DFT results

| Crystal | Symmetry | System | Functional | Theoretical largest energy gap near the Fermi level [eV] | Theoretical energy separation between the highest filled and lowest empty states [eV] | measured |
|---|---|---|---|---|---|---|
| Mg5ZnO6 | C2/m | neutral O vacancy (next to 5 Mg and 1 Zn), 24-atom cell | HSE06@PBE | 3.456 | 3.456 | - |
| MoWS₂Se₂ | Pm, no. 6 | - | DFT-PBE | 0.757 | 0.757 | MoWS2Se2 (alloy, P63/mmc): optical gap 1.74 eV (nanostructure, UV-Vis absorbance) |
| Mg₂SSe | R-3m, no. 166 | neutral vacant Mg site (Va_Mg), 28-atom cell | DFT-PBE | 2.163 | 0.000 | - |
| Ge₂Si | I-4m2, no. 119 | - | DFT (LDA) | 0.437 | 0.437 | - |